PBE+D3(BJ) run on SnBiSbSe4, Ge_{Bi} center in a sheet, 1 in every 4 substituted (remark: doubtful) finished: workfunction = 5.37 eV
GGA-PBEsol run on YAuPb (space group F-43m), (110) surface, 11.9 Å film finished: workfunction = 3.97 eV
GGA-PBE run on LuZrSb (space group I4/mmm), (100) surface, 6.4 Å film finished: workfunction = 3.56 eV
r²SCAN run on NaTh3 (111) surface (space group #221), d_slab = 11.4 Å finished: workfunction = 3.39 eV
GGA-PBE run on Mo2NiB2 (space group Immm), (010) surface, 6.7 Å film finished: workfunction = 5.06 eV
DFT-LDA run on α-TiCl3 (space group R-3), sheet, 2 layers finished: workfunction = 5.32 eV
GGA-PBEsol run on Li3ZnSn (11-20) surface (space group #160), d_slab = 9.1 Å finished: workfunction = 3.34 eV
GGA-PBEsol run on AuZn (10-10) surface (space group #194), d_slab = 3.4 Å finished: workfunction = 4.31 eV
GGA-PBE run on CoNiF4 (space group Cmmm), (010) surface, 6.7 Å film finished: workfunction = 6.10 eV
r²SCAN run on RhPb2 (101) surface (space group #140), d_slab = 11.2 Å finished: workfunction = 4.03 eV
GGA-PBEsol run on CoNi2Si6 (space group Immm), (001) surface, 11.3 Å film finished: workfunction = 4.91 eV
rVV10 run on TaS2 (space group #166), ultrathin sheet, thickness of 4 layers finished: workfunction = 5.20 eV [experiment: TaS2 (P63/mmc): work function = 5.6 eV]
GGA-PBEsol run on Hf3Ge2 (100) surface (space group #127), d_slab = 7.1 Å finished: workfunction = 3.94 eV
GGA-PBE run on LiGe (110) surface (space group #88), d_slab = 10.5 Å finished: workfunction = 3.73 eV
GGA-PBE run on TiVGe2Si2 (110) surface (space group #22), d_slab = 4.2 Å finished: workfunction = 4.54 eV
vdW-DF-cx run on TiNb4AlC2 (11-20) surface (space group #187), d_slab = 7.7 Å finished: workfunction = 3.19 eV
GGA-PBE run on CuAl3 (111) surface (space group #221), d_slab = 4.5 Å finished: workfunction = 4.24 eV
r²SCAN+D3(BJ)-ATM run on MoRu (110) surface (space group #221), d_slab = 13.2 Å finished: workfunction = 4.69 eV
AM05 run on NiSi, (010) thin film, thickness ≈ 10 Å finished: workfunction = 4.69 eV
SCAN run on As3P (10-11) surface (space group #166), d_slab = 16.2 Å finished: workfunction = 4.50 eV
optB88-vdW run on WMoO6 (space group #38), ultrathin sheet, 1 layer thick (remark: doubtful) finished: workfunction = 8.23 eV
GGA-PBE run on ZrW2TiC4 (010) surface (space group #12), d_slab = 7.8 Å finished: workfunction = 3.85 eV
GGA-PBEsol run on Co2Al3 (space group C2/m), (100) surface, 3.7 Å film finished: workfunction = 3.99 eV
HSE run on SnGeS2Te2, sheet (remark: doubtful: this k-mesh is coarse for a metal) finished: workfunction = 5.17 eV
GGA-PBE run on fcc Ru (111) surface, d_slab = 10.9 Å finished: workfunction = 4.96 eV [experiment: Ru (P63/mmc): work function = 4.8 eV (polycrystal, preferred literature value)]
GGA-PBE run on Y2BNBr2, O substituting for N in a sheet, 1 in 4 finished: workfunction = 4.47 eV
DFT-LDA run on 1T-TiSe2 (space group #164), ultrathin sheet, thickness of 2 layers finished: workfunction = 5.62 eV
r²SCAN+rVV10 run on SrYCoO4 (space group I4mm), (100) surface, 5.5 Å film finished: workfunction = 3.34 eV
GGA-PBEsol run on fcc Al (111) surface, d_slab = 7.0 Å finished: workfunction = 3.98 eV [experiment: work function = 4.25 eV (fcc, (111) face)]
DFT-LDA run on Sr, (311) thin film, thickness ≈ 8 Å, Pb substituted for the outermost Sr (remark: doubtful) finished: workfunction = 2.89 eV
r²SCAN run on marcasite FeTe2 (010) surface, d_slab = 12.3 Å (remark: doubtful) finished: workfunction = 4.84 eV
GGA-PBE run on WCu (110) surface (space group #123), d_slab = 14.9 Å finished: workfunction = 4.41 eV